Computed values

With DFT (PBEsol), we obtain for CoFe₆Pd [No. 38] an average volume per atom of 12 Å3/atom.

With DFT (PBEsol), we obtain for HfMo2N3 [P-3m1] a ρ of 11.03 g/cc, a mean nearest-neighbor separation of 2.183 Å, an a-axis length of 2.890 Å and a unit-cell edge length c of 17.16 Å.

With r2SCAN meta-GGA, we obtain for Ba2NbTiO6 [P4/mmm] an average volume per atom of 13 Å3/atom.

With DFT (PBE), we obtain for Li₄NbO₆Y [No. 5] a formation energy of -2.6 eV per atom.

Calculations on CuPt-ordered Ga₀.₅Al₀.₅As (-1.5% [0001] uniaxial strain) with GFN1-xTB (tight binding) yield a lowest optical phonon frequency at Γ (imaginary shown as negative) of 41.61 1/cm.

With DFT (PBEsol), we obtain for CuGaO₂ [No. 160] (+3% (0001) biaxial strain) (remark: doubtful: the average over energy may be far from the value at the Fermi level itself, and can even change the other way) a DOS near EF (about ±0.2 eV) of 0.360 states/eV per atom.

With DFT (PBE), we obtain for ordered Sn₀.₂₅Si₀.₂₅Ge₀.₅ [No. 25] a formation energy of 0.1 eV per atom.

Calculations on CPbSiSn [No. 156] with DFT (PBEsol) (remark: doubtful: it includes the strain energy of another functional's geometry) yield a formation energy of 0.4 eV per atom.

Calculations on Sn2Ge5Si [R3m] with MACE-MPA-0 (machine-learned potential) yield an average volume per atom of 26 Å3/atom.

Calculations on HfTiSi2 [P21/m] (-0.8% uniaxial strain along [100]) with PET-OMAD-S (machine-learned potential) yield an average volume per atom of 16 Å3/atom.

With DFT (PBE), we obtain for Lu3Cr6NiC2 [Cmcm] a formation energy of 0.0 eV per atom.

Calculations on AuAg2CuIn12 [Pmm2] with PET-OMat-S (machine-learned potential) yield a lowest optical phonon frequency at Γ (imaginary shown as negative) of -27.91 1/cm.

Calculations on Cu₂GaInO₄ [No. 164] with SevenNet-l3i5 (machine-learned potential) yield an elastic constant C44 of 26.78 GPa, a Poisson's ratio from the Hill-averaged bulk and shear moduli of 0.360, a vL (polycrystal) of 5.689 km/s, an aggregate shear-wave velocity VS of 2.661 km/s and a θD from elastic constants of 382.0 K.

With LAK, we obtain for fluorite O₂Ti an average volume per atom of 9 Å3/atom. As measured, O2Ti (P42/mnm) has a volume of 10.39 Å³/atom (300 K, diffraction).

Calculations on Zr2NiZnGe2 [Immm] (-2.4% biaxial strain in the (010) plane, other dimensions held) with DFT (PBE) yield a DOS near EF (about ±0.2 eV) of 0.415 states/eV per atom, an energy difference ΔE with respect to the unstrained lattice of 19.70 meV/atom and an average in-plane stress (σxx + σyy)/2 (tensile > 0) of -8.275 GPa.

Calculations on α-CrO₄Sr₂ (at a pressure of 6 GPa) with SevenNet-0 (machine-learned potential) yield an average volume per atom of 13 Å3/atom. In the lab, CrO4Sr2 (Pna21) at ambient pressure shows a volume of 14.80 Å³/atom (diffraction).

With PW91, we obtain for NiAs-type IrSn a DOS near EF (about ±0.2 eV) of 0.424 states/eV per atom and an avg. Fermi velocity vF of 7.040 10⁵ m/s.

With PET-OMAD-S (machine-learned potential), we obtain for AlAsInSb [No. 25] (-1.5% (100) biaxial strain) an average volume per atom of 28 Å3/atom.

With PET-OMAD-S (machine-learned potential), we obtain for wurtzite CdSe a GH of 14.21 GPa, an E_VRH of 39.01 GPa, an elastic constant C11 of 70.73 GPa, an elastic constant C12 of 44.71 GPa, an elastic constant C13 of 37.24 GPa and an elastic constant C33 of 82.02 GPa. Measurements on it find a shear modulus of 15.3 GPa, a Young's modulus of 42 GPa, a C11 of 74.1 GPa (hexagonal, single crystal, constant electric field), a C12 of 45.16 GPa (hexagonal, single crystal, 298 K), a C13 of 39.3 GPa (single crystal, 298 K) and a C33 of 81.7 GPa (hexagonal, 298 K, ultrasound).

Calculations on ordered W₀.₅Mo₀.₅N [No. 12] with PET-MAD-S 1.6 (machine-learned potential) yield a lowest optical phonon frequency at Γ (imaginary shown as negative) of 103.8 1/cm.

With SevenNet-l3i5 (machine-learned potential), we obtain for CoCu [No. 187] an average volume per atom of 11 Å3/atom.

Calculations on GaLuO₃ [No. 8] with SCAN yield a calculated lowest direct band-gap energy E_dir of 3.019 eV.

With PBE+U, we obtain for Ag₂F₉MnTl₃ [No. 26] an average volume per atom of 18 Å3/atom.

With DFT (PBE), we obtain for Ba₂O₉SrTi₃ [No. 99] an electron effective mass m* of 0.64 m₀.